{"formula": "tetragonal CuKTe", "sg": "P4/nmm", "xc": "r2SCAN+rVV10", "cell volume per atom [Å³ per atom]": 26.5, "experiment": "CuKTe (P63/mmc): volume = 28.57 Å³/atom (diffraction)"}
{"formula": "orthorhombic AlClSe", "sg": "Pca2₁", "xc": "r2SCAN+rVV10", "theoretical density [g cm⁻³]": 3.03, "energy above the convex hull of competing phases [meV atom⁻¹]": 8, "crystal binding energy relative to isolated atoms [eV atom⁻¹]": 3.95, "experiment": "AlClSe (monoclinic, P21/m): density = 2.43 g/cm³"}
{"formula": "LiFeF6", "sg": "R-3", "xc": "PBE+U", "theoretical density [g cm⁻³]": 2.87}
{"formula": "alpha-LiAlH4", "sg": "P21/c", "xc": "r2SCAN", "total magnetic moment per atom [Bohr magnetons per atom]": 0.00}
{"formula": "cubic BeIn₂O₄", "sg": "Fd-3m", "xc": "PBE", "compression modulus [GPa]": 147}
{"formula": "Ba3Tm2O6", "sg": "R-3m", "xc": "r2SCAN", "remark": "4f moments left out", "total magnetic moment per atom [Bohr magnetons per atom]": 0.00}
{"formula": "trigonal Ca₃P₄Sr₃", "sg": "P3m1", "xc": "LAK", "calculated energy band gap [eV]": 2.25}
{"formula": "hexagonal Ca₂Ge₃Pd", "sg": "P6/mmm", "xc": "PBE", "formation energy per atom [eV atom⁻¹]": -0.68}
{"formula": "rhombohedral F₆MnSi", "sg": "R-3", "xc": "r2SCAN+U", "remark": "the magnetic order is undecided", "total magnetic moment per atom [Bohr magnetons per atom]": 0.00}
{"formula": "NaBiTi2O6", "sg": "Cmc21", "xc": "r2SCAN, of the electrons alone, at long wavelengths", "refraction index": 2.309, "birefringence δ": 0.080, "experiment": "Na0.5Bi0.5TiO3 (alloy, R3c): refractive index = 2.346 (film, at 2066 nm, ellipsometry)"}
{"formula": "RbMn3TiO8", "sg": "Cm", "xc": "r2SCAN", "largest atomic magnetic moment [μB]": 3.17, "spontaneous magnetization [T]": 0.23, "min(E_non-FM) − EFM [meV per magnetic atom]": -6}
{"formula": "trigonal Al₅In₂P₇", "sg": "P3", "xc": "a fit to the RPA's screening (on r2SCAN's bands)", "reciprocal screening length [Å⁻¹]": 1.20}
{"formula": "tetragonal O₃SeTh₂", "sg": "P4/nmm", "xc": "r2SCAN+rVV10", "formation energy per atom [eV atom⁻¹]": -3.76}
{"formula": "hexagonal Be₃OsV₃", "sg": "P6mm", "xc": "PBE", "theoretical density [g cm⁻³]": 7.77, "energy above the convex hull of competing phases [meV atom⁻¹]": 72, "crystal binding energy relative to isolated atoms [eV atom⁻¹]": 5.32, "DOS at the Fermi level [per eV per atom]": 1.11}
{"formula": "orthorhombic FeMoO₅P", "sg": "Pnma", "xc": "r2SCAN+U", "largest atomic magnetic moment [μB]": 3.39, "spontaneous magnetization [T]": 0.12, "min(E_non-FM) − EFM [meV per magnetic atom]": -50}
{"formula": "CuFe2TaO6", "sg": "R3", "xc": "r2SCAN", "cell volume per atom [Å³ per atom]": 10.7}
{"formula": "hexagonal GdMgPt", "sg": "P-62m", "xc": "r2SCAN", "calculated energy band gap [eV]": 0.00}
{"formula": "Ba5Co2O10", "sg": "I422", "xc": "r2SCAN+U", "formation energy per atom [eV atom⁻¹]": -2.07}
{"formula": "GdCl3", "sg": "P63/m", "xc": "PBE", "calculated energy band gap [eV]": 2.08}
{"formula": "Sn2Ge5Te2I10", "sg": "P-3m1", "xc": "r2SCAN+rVV10", "cell volume per atom [Å³ per atom]": 35.3}
{"formula": "ScZrCoNiGa2", "sg": "Pmn21", "case": "no spin", "xc": "PBE", "theoretical density [g cm⁻³]": 6.90, "crystal binding energy relative to isolated atoms [eV atom⁻¹]": 4.81, "DOS at the Fermi level [per eV per atom]": 0.66}
{"formula": "CuMnCrO4", "sg": "P2/m", "xc": "r2SCAN+U", "formation energy per atom [eV atom⁻¹]": -1.74}
{"formula": "monoclinic Fe₂NaO₄Rb", "sg": "Pc", "xc": "PBE", "theoretical density [g cm⁻³]": 3.55, "energy above the convex hull of competing phases [meV atom⁻¹]": 29, "crystal binding energy relative to isolated atoms [eV atom⁻¹]": 4.51}
{"formula": "tetragonal B₂Ti₃", "sg": "P4/mbm", "xc": "r2SCAN", "largest atomic magnetic moment [μB]": 0.87, "spontaneous magnetization [T]": 0.00, "abs((N_↑ − N_↓)/(N_↑ + N_↓)) at EF [%]": 0.0, "min(E_non-FM) − EFM [meV per magnetic atom]": -9}